We ran an estimate of Ce³⁺'s light (PBEsol ΔSCF and a learned potential's force constants, scaled to measurement) on Ca$_3$Al$_2$O$_6$ (space group I4/mmm, No. 139) (site: Ca1) and found that its estimated Ce³⁺ 5d→4f emission energy is 1.51 eV.
We ran DFT-r2SCAN on the Ba$_3$In$_2$O$_6$(001) surface (space group I4/mmm, No. 139) and found that its electron affinity E$_{ea}$ calculated with a semilocal XC functional is 3.03 eV and its E$_{vac}$ − E$_{VBM}$ (semilocal DFT) is 4.43 eV.
When the Ba$_{12}$PtAu$_6$(0001) surface (space group R-3, No. 148) is calculated with DFT-r2SCAN, the E$_{vac}$ − E$_F$ is 2.32 eV.
When Ca$_2$CuO$_3$ (space group Immm, No. 71) is calculated with DFT-r2SCAN, the V/N is 12.4 Å3/atom. In experiments on it, the volume is 12.56 Å³/atom (diffraction).
When Ba4HfO6 (space group R-3c) is calculated with r²SCAN+U ΔSCF, scaled to measurement, the estimated lowest 4f→5d absorption energy of Ce³⁺ is 2.28 eV.
When the (111) surface of BaYCl5 (space group C2/c) is calculated with DFT-r2SCAN (remark: perhaps lowered by a distortion), the surface energy per unit area is 0.27 J m⁻².
When NbGe$_{32}$Si$_{31}$ (space group P-43m, No. 215) is calculated with DFT-r2SCAN, the bulk modulus K is 83 GPa.
When the (10-14) surface of LiBiS2 (space group R-3m) is calculated with DFT-r2SCAN, the surface energy per unit area is 0.27 J m⁻².